Simulation summary

Crystal, Space group, System, Method, Remark, Result, experimental value
AgAu3Cs4, "Pmm2, #25", "copper-for-silver substitution (Cu_Ag), 1 in 4", HSE06, -, theoretical E_LUMO − E_HOMO 0.000 eV, -
(100)-oriented Au2Sc2Mg surface, "P4/mbm, #127", 19.1 Å film, optB86b-vdW, -, electron work function 3.74 eV, -
RuCo, R-3m, "Ag substituting for Ru (next to 6 Co and 6 Ru), 6.25% Ag", r2SCAN, -, D(E) averaged from about 0.4 eV below to about 0.4 eV above EF 1.010 states/eV per atom; spin polarization P close to the Fermi level -22.39 %; total spin moment per cell 40.15 μ_B; maximum local spin moment 2.063 μ_B, -
Nb4V2C3, -, "(10-10) film, about 9 Å thick ({11-20} on the underlying hexagonal axes), with Hf for the outermost Nb", r2SCAN, -, D(E) averaged from about 0.2 eV below to about 0.2 eV above EF 0.624 states/eV per atom, -
ZnCdTe2, "P3m1, #156", "neutral zinc self-interstitial (Zn_i), 36-atom cell, from the pure elements", SevenNet-l3i5 (machine-learned potential), -, E_f 1.09 eV, -
La3Y5Ge3Se5, Cm, -, BEEF-vdW, -, D(E) averaged from about 0.4 eV below to about 0.4 eV above EF 0.315 states/eV per atom, -
MnSnSe4, -, "neutral Se-on-Sn antisite in a sheet, 36-atom cell", LDA, -, D(E) averaged from about 0.4 eV below to about 0.4 eV above EF 0.345 states/eV per atom; spin polarization P close to the Fermi level -16.37 %; total spin moment per cell 16.41 μ_B; maximum local spin moment 2.731 μ_B, -
Cr3C2, "Cmcm, #63", -, AM05, -, D(E) averaged from about 0.4 eV below to about 0.4 eV above EF 0.760 states/eV per atom, -
In4Te2SeS, R3m, "Al substituting for In (site 1 of 4), 1 in 16", PET-OMat-S+D3(BJ) (machine-learned potential), -, substitution energy E_sub -0.15 eV, -
L12 Ni3Mn, "Pm-3m, #221", "gallium-for-nickel substitution (Ga_Ni), 1 in 24", SevenNet-0 (machine-learned potential), -, substitution energy E_sub -0.44 eV, -
CuIn2Cl2Br2, "I4/mmm, #139", -, PBEsol, -, mean atomic volume 24.8 A^3/atom, -
CoLiPO4, "C2/c, #15", -, PBEsol0, -, theoretical largest spacing between adjacent energy levels near the Fermi level 4.997 eV; theoretical E_LUMO − E_HOMO 4.997 eV; maximum local spin moment 2.698 μ_B, "CoLiPO4 (Pnma): optical gap = 4.6 eV (powder, main absorption edge in diffuse reflectance), ordered moment = 3.54 μB (for Co, at a low temperature, by neutron diffraction, on a single crystal)"
In4HgTe3, P2/c, "(110) surface, 11.1 Å film", PBEsol, -, electron work function 4.45 eV, -
(100)-oriented GaBa2AsP surface, "Pmmn, #59", 8.6 Å film, rMS-RPBEl, -, E_vac − E_VBM 3.62 eV, -
Y5GeTe4, "I4/m, #87", -, r2SCAN, -, enthalpy of formation -1.54 eV/atom, -
TaLi3SSe3, "R3m, #160", "neutral fluorine interstitial (F_i), 32-atom cell, from the pure elements", r2SCAN, -, E_f -2.08 eV, -
(110)-oriented Au5Pt4 surface, "I4/mmm, #139", 18.1 Å film, AM05, doubtful: it includes the strain energy of another functional's geometry, surface energy γ 2.09 J/m², -
Ta3HfC3, "R3m, #160", "niobium-for-tantalum substitution (Nb_Ta) (site 3 of 3), 1 in 12", r2SCAN+SOC, doubtful: it includes the strain energy of another functional's geometry, substitution energy E_sub 0.10 eV, -
Cu3SrO4, "Pm-3n, #223", "neutral vacant copper site (Vac_Cu), 32-atom cell", vdW-DF-cx, -, D(E) averaged from about 0.4 eV below to about 0.4 eV above EF 0.408 states/eV per atom, -
MoVS4, -, "As substituting for S (next to 2 Mo and 1 V) in a sheet, 1 in 24", PBEsol, doubtful, electron work function 5.89 eV, -
B2 AlRu, -, "cobalt-for-ruthenium substitution (Co_Ru), 1 in 16", r2SCAN+rVV10, -, substitution energy E_sub 0.39 eV, -
Nb4SiC2, "Cmcm, #63", "antimony-for-silicon substitution (Sb_Si), 1 in 6", HSE06, -, substitution energy E_sub 2.15 eV, -
Cs3RbCd2Pb2, Pm, -, LDA, doubtful: it includes the strain energy of another functional's geometry, ΔE_mix vs. Cmcm Cs2CdPb and Cmcm Rb2CdPb 1.734 meV atom⁻¹, -
RhSn2, I4/mcm, "Cd substituting for Sn, 1 in 16", MACE-MPA-0 (machine-learned potential), -, substitution energy E_sub 0.32 eV, -